B2 CsCl: theory against experiment

Density
- lab: 3.97 g/cm³ (288 to 298 K)
- lab: 3.95 g/cm³ (initial density of shock specimen)
- lab: 3.988 g/cm³ (CsCl type)
- calculated, PBE: 3.76 g/cm³
- calculated, PBEsol: 4.152 g/cm³
- calculated, r2SCAN0: 3.98 g/cm³
- calculated, r2SCAN: 3.94 g/cm³
- calculated, r2SCAN+rVV10: 4.1 g/cm³
- calculated, PBE0: 3.86 g/cm³

LO phonon
- lab: 165 cm⁻¹ (CsCl type, infrared reflectivity oscillator fit)
- lab: 168 cm⁻¹
- calculated, HSE06: 149 cm⁻¹
- calculated, HSEsol: 159 cm⁻¹
- calculated, PBE: 143 cm⁻¹
- calculated, PBE0: 150 cm⁻¹
- calculated, r2SCAN: 157 cm⁻¹
- calculated, HSE06+D3: 164 cm⁻¹
- calculated, RPBE: 129 cm⁻¹
- calculated, PBEsol: 156 cm⁻¹
- calculated, PBE+D3: 154 cm⁻¹
- calculated, r2SCAN+D4: 159 cm⁻¹
- calculated, revPBE+D3: 148 cm⁻¹
- calculated, LDA: 169 cm⁻¹
- calculated, r2SCANh: 158 cm⁻¹
- calculated, r2SCAN+rVV10: 165 cm⁻¹

Shear modulus
- lab: 9.91 GPa (CsCl type, 293 K, Hill average from single-crystal constants, ultrasonic pulse)
- calculated, vdW-DF2: 9.85 GPa
- calculated, PBE: 7.48 GPa
- calculated, PBEsol: 10.86 GPa
- calculated, vdW-DF-cx: 12 GPa
- calculated, LDA: 14.18 GPa
- calculated, r2SCAN+rVV10: 12.9 GPa
- calculated, MS2: 10.1 GPa
- calculated, BEEF-vdW: 6.67 GPa
- calculated, r2SCAN: 11 GPa
- calculated, rev-vdW-DF2: 11.7 GPa
- calculated, PBE0: 8.62 GPa
- calculated, HSE06: 8.43 GPa
- calculated, RPBE: 3.9 GPa
- calculated, vdW-DF3-opt2: 12.4 GPa

C12
- lab: 8.93 GPa (single crystal, 286 K)
- calculated, PBE: 5.49 GPa
- calculated, PBEsol: 9.04 GPa
- calculated, HSEsol: 9.1 GPa
- calculated, r2SCAN: 9.02 GPa
- calculated, r2SCAN+D3(BJ): 10.54 GPa
- calculated, r2SCAN+rVV10: 11.6 GPa
- calculated, rev-vdW-DF2: 9.7 GPa
- calculated, HSE06: 6.3 GPa
- calculated, vdW-DF3-opt2: 10.9 GPa
- calculated, BEEF-vdW: 3.8 GPa
- calculated, LDA: 15.07 GPa
- calculated, AM05: 5 GPa
- calculated, PBE0: 6.3 GPa
- calculated, PET-OMAD-S (machine-learned potential): 8.64 GPa

Poisson's ratio
- lab: 0.27 (cubic, 293 K, polycrystal average from single-crystal data)
- calculated, LDA: 0.261
- calculated, r2SCAN: 0.251
- calculated, vdW-DF2: 0.273
- calculated, rVV10: 0.265
- calculated, BEEF-vdW: 0.278
- calculated, vdW-DF-cx: 0.231
- calculated, optB86b-vdW: 0.245
- calculated, HSEsol: 0.255
- calculated, PBEsol: 0.255
- calculated, PBE: 0.28
- calculated, r2SCAN+rVV10: 0.247
- calculated, SevenNet-0 (machine-learned potential): 0.315
- calculated, HSE06: 0.272
- calculated, PBE0: 0.268

Band gap
- lab: 8.3 eV
- lab: 8.2 eV
- lab: 8.0 eV
- calculated, GW (G0W0@PBE): 7.82 eV
- calculated, HSE06: 6.59 eV
- calculated, GW (G0W0@LDA): 7.84 eV
- calculated, GW (G0W0@r2SCAN): 8.40 eV
- calculated, r2SCAN: 5.91 eV
- calculated, an optimally tuned hybrid with spin-orbit coupling, on the r2SCAN+rVV10 structure: 8.58 eV
- calculated, LAK: 5.90 eV
- calculated, r2SCAN+D4: 5.90 eV
- calculated, HSE06 with spin-orbit coupling, on the r2SCAN+rVV10 structure: 6.58 eV
- calculated, PBE: 5.03 eV
- calculated, B3PW91: 7.13 eV
- calculated, LAK, on the r2SCAN+rVV10 structure: 5.88 eV
- calculated, PBEsol: 5.22 eV
- calculated, CAM-B3LYP, on the r2SCAN+rVV10 structure: 9.71 eV

Grüneisen parameter at 300 K
- lab: 1.97 (at normal volume (V/V0 = 1))
- lab: 2.06 (CsCl type, 270 K, thermal expansion)
- calculated, PBEsol, quasi-harmonic to first order: 2.31
- calculated, PBEsol: 2.284
- calculated, PET-OMAD-S (machine-learned potential): 2.299
- calculated, LDA: 2.111

Lattice thermal conductivity at 300 K
- lab: 1 W/(m K) (thermal conductivity, 300 K)
- lab: 0.95 W/(m K) (thermal conductivity, CsCl structure, 298 K)
- calculated, r2SCAN+rVV10: 1.3 W/(m K)

Debye temperature
- lab: 161.3 K (CsCl type, 286 K, from elastic constants, Hill average from single-crystal constants)
- lab: 159.6 K (CsCl type, 293 K, from elastic constants, Hill average from single-crystal constants)
- lab: 159 K (CsCl structure, 298 K, from elastic constants)
- lab: 168 K (CsCl structure, 0 K, from elastic constants, low-temperature limit)
- calculated, r2SCAN+D4: 170 K
- calculated, BLYP: 112 K
- calculated, r2SCAN0: 168 K
- calculated, PBE0: 150 K
- calculated, PET-OMAD-S (machine-learned potential): 163 K
- calculated, LDA: 187 K
- calculated, HSE06: 148 K
- calculated, HSE06+D3: 174 K
- calculated, PBE+D3: 157 K
- calculated, PBEsol: 165.6 K
- calculated, PBE: 140.1 K
- calculated, LAK: 176 K
- calculated, r2SCAN+D3: 174 K
- calculated, rev-vdW-DF2: 172 K

Melting point
- lab: 645 °C, or 918 K
- calculated, r2SCAN: 734.3 K